First-principles data

Within PET-OMat-S (machine-learned potential), Ba2PCl (R-3m) is found to have a volume per atom of 36.4 Å^3/atom. Experimentally, it has a volume of 35.15 Å³/atom (diffraction).

Within r²SCAN, titanium orthosilicate (Imm2) is found to have a volume per atom of 21.0 Å^3/atom.